CoNi2RuSi8 (Cmmm, #65), at p = 8 GPa; PBE; computed energy band gap: 0.00 eV
Ge2SnTe3 (I4/mmm, #139); HSE06@PBE; computed energy band gap: 0.33 eV
MnO2Zn (P3m1, #156); rSCAN; computed energy band gap: 0.00 eV
ordered Si0.5Ge0.5 (R-3m, #166), uniaxial strain ε = +2% along [11-20]; GW (G₀W₀@PBE); computed energy band gap: 0.83 eV [experiment: Si0.5Ge0.5 (alloy, amorphous): optical gap = 1.45 eV (film, hydrogenated a-Si,Ge:H, about 50 at.% Ge, glow discharge, Tauc plot)]
HfSi4TaTi2 (Pmmm, #47), (001) biaxial strain, ε = -1%; PBEsol; computed energy band gap: 0.00 eV
Al2BaHfO6 (P4/mmm, #123), at p = 5 GPa; HSE06@PBE; computed energy band gap: 3.85 eV
ScNbO4 (Cmmm), +3% uniaxial strain along [010]; HSE06; computed energy band gap: 3.51 eV [experiment: ScNbO4 (P2/c): optical gap = 4.8 eV (from a fit with excitons, not a Tauc plot, at room temperature, by diffuse reflectance, on a powder)]
O6Si2Sn (C222, #21), (001) biaxial strain, ε = +4.5%; PBE+D3(BJ); computed energy band gap: 3.25 eV
CrLiO6Si2 pyroxene (C2/c, #15), non-spin-polarized; r²SCAN; computed energy band gap: 0.00 eV
Rb4Pd3Ni3S8 (C2), +2% biaxial strain in the (001) plane; PW91+U; computed energy band gap: 1.08 eV
Mo5N8Nb3 (Cm, #8), uniaxial strain ε = +1.6% along [100]; PBE; computed energy band gap: 0.00 eV
Ti3VO8 (C222), -3% uniaxial strain along [100], other dimensions held; PBEsol; computed energy band gap: 0.00 eV